Simulation summary

TeSe2 in C2
functional: r²SCAN+D3(BJ)
lattice constant a: 7.646 Å
b lattice parameter: 4.272 Å
lattice parameter c: 5.329 Å

B3Si in C2/m, No. 12, zinc substitutional on boron (site 4 of 4), site fraction 1/48
functional: DFT (r2SCAN)
lattice constant a: 10.55 Å
b lattice parameter: 12.58 Å
lattice parameter c: 6.264 Å
average distance from the dopant site to its 6 nearest neighbors: 2.069 Å
atomic volume change ΔΩ/Ω0: 1.585 %

Al2SiO5 in Cmcm
functional: DFT (r2SCAN)
atomic volume: 9.2 Å³/atom
measured: Al2SiO5 (P-1): volume 9.14 Å³/atom (diffraction)

yttrium disilicide, (10-11)-cut slab, ca. 8 Å thick
functional: hybrid DFT (HSE06)
remark: doubtful
average DOS within approximately ±0.2 eV of the Fermi level: 0.267 states/eV per atom

pyrite-type platinum dinitride, substitutional Ir on the Pt site (Ir(Pt)), 1 out of 8
functional: BEEF-vdW
calculated largest energy gap near the Fermi level: 0.668 eV
calculated HOMO-LUMO energy gap ΔEHL: 0.000 eV

Pt9In2Bi in P4/mmm, No. 123
functional: DFT (r2SCAN)
lattice constant a: 4.048 Å
lattice parameter c: 12.17 Å

MgCdSe2 in P-4m2, No. 115, substitutional Bi on the Se site (Bi(Se)), 1 out of 16
functional: DFT (PBEsol)
net μ_spin per cell: 1 μ_B
largest local magnetic moment (spin contribution): 0.251 μ_B

indium sesquitelluride (0001) in R-3c, No. 167, 10.0 Å thin film
functional: DFT (r2SCAN)
average nearest-neighbor distance: 2.955 Å
film thickness t from the outermost nuclear positions: 6.907 Å
shortest interatomic distance d_min: 2.895 Å

NiAuSn3 in P21/c
functional: DFT (PBEsol)
atomic volume: 20.3 Å³/atom

PtBi2Se in R-3m, No. 166, substitutional Te on the Se site (Te(Se)), 1 out of 7
functional: vdW-DF3-opt2
substitution energy E_sub: 0.33 eV

CdHgSSe (100) in Pmn2_1, No. 31, 10.6 Å thin film
functional: DFT (LDA)
CBM depth below vacuum: 4.96 eV

InAuZrTe3 (010) in P2_1/m, No. 11, 4.1 Å thin film
functional: DFT (r2SCAN)
valence band maximum below the vacuum level: 5.57 eV

PtNiF2 in R-3m
functional: DFT (PBEsol)
average DOS within approximately ±0.4 eV of the Fermi level: 0.651 states/eV per atom
spin polarization near EF: -5.22 %
largest local magnetic moment (spin contribution): 1.618 μ_B

LaGaOS2 in Pbcm, No. 57, substitutional As on the O site (As(O)), 1 out of 8
functional: r²SCAN0
remark: doubtful
calculated largest energy gap near the Fermi level: 2.105 eV
measured: undoped LaGaOS2 (Pbcm): band gap 3.0 eV (diffuse reflectance)

Ga2Al3BN6 in R3, Ge substituting for Ga (site 2 of 2), 1 in 8
functional: MACE-MPA-0 (machine-learned potential)
substitution energy E_sub: 1.23 eV

Ta2WMoS8 in P3m1, No. 156, neutral W-on-Ta antisite (W(Ta)) (site 1 of 2), cell size N_atoms = 48
functional: rVV10
average DOS within approximately ±0.4 eV of the Fermi level: 0.319 states/eV per atom

Ni3ZnSi2 in P6/mmm, Pd substituting for Ni, 1 in 18
functional: hybrid DFT (HSE06)
remark: doubtful: it includes the strain energy of another functional's geometry
substitution energy E_sub: -0.06 eV

HfCrRuAl in F-43m, No. 216
functional: CAM-B3LYP
calculated largest energy gap near the Fermi level: 2.789 eV
calculated HOMO-LUMO energy gap ΔEHL: 2.789 eV
largest local magnetic moment (spin contribution): 3.504 μ_B

BeHgZn2Te4 in I-4, No. 82, substitutional Ga on the Zn site (Ga(Zn)) (site 2 of 2), 1 out of 10
functional: DFT (r2SCAN)
substitution energy E_sub: 1.31 eV

ZrMnCu4 in F-43m, No. 216
functional: DFT (LDA)
net spin moment: 0.56 Bohr magnetons per atom

TaVCrC2 (11-20) in R3m, No. 160, 8.9 Å thin film
functional: hybrid DFT (HSE06)
remark: doubtful
WF: 3.82 eV

Li2HgSiSe4 (100) in I-42m, No. 121, 14.3 Å thin film
functional: DFT (r2SCAN)
surface energy γ: 0.46 J m-2

SrSnS2 in P21/m
functional: DFT (PBEsol)
bulk modulus: 46 GPa

CoIn8 in P31m, No. 157, substitutional Pb on the In site (Pb(In)) (next to 9 In), 1 out of 24
functional: MACE-MPA-0 (machine-learned potential)
substitution energy E_sub: 0.12 eV

Pb2SrCaTe4 in P2/m, No. 10
functional: hybrid DFT (HSE06)
atomic volume: 35.1 Å³/atom

Lu2Si2O7 in P21/m, neutral O vacancy (site 1 of 5), 44-atom cell
functional: DFT (PBEsol)
calculated largest energy gap near the Fermi level: 3.448 eV
calculated HOMO-LUMO energy gap ΔEHL: 3.448 eV
measured: undoped Lu2Si2O7 (C2/m): optical gap 7.15 eV (10 K, exciton peak in synchrotron VUV luminescence excitation)

D022 niobium trialuminide, substitutional Be on the Al site (Be(Al)) (site 2 of 2), 1 out of 27
functional: r²SCAN+rVV10
average DOS within approximately ±0.4 eV of the Fermi level: 0.200 states/eV per atom

Sc3AsTe in P2_1/m, No. 11
functional: DFT (PBEsol)
atomic volume: 21.8 Å³/atom

TaNb3N4 in Amm2, No. 38, neutral Ta-on-Nb antisite (Ta(Nb)) (site 2 of 3), 24 atoms per supercell, pure elements as reference
functional: DFT (PBEsol)
E_form: -0.02 eV

TiRuRhZn in P4mm
functional: PET-MAD-S 1.6 (machine-learned potential)
atomic volume: 13.9 Å³/atom

Cd5ZnO6 in C2/m, (010) surface, 14.7 Å film
functional: r²SCAN+D3(BJ)-ATM
WF: 4.72 eV

niobium(IV) oxide in Cmcm, No. 63
functional: r²SCAN-L
calculated band gap: 0.00 eV
measured: NbO2 (I41/a): band gap 0.88 eV